First-principles data

Ni4SiGe [Imma] was studied in hybrid DFT (HSE06), where its volume equals 11.6 Å³/atom. Within DFT (LDA), rock-salt GaTe is found to have a volume of 23.7 Å³/atom. Measurements on GaTe (C2/m) find a volume of 29.94 Å³/atom (diffraction).